Computed values

* Li₂BiNbO₆ (P4/m): GGA-PBEsol volume 12.0 Å³ per atom
* rhombohedral KAsF6 (R-3), +3% uniaxial strain along [11-20]: PET-MAD-S 1.6 (machine-learned potential) volume 14.0 Å³ per atom; vs measured: unstrained KAsF6 (R-3): volume = 14.17 Å³/atom (291 K, diffraction)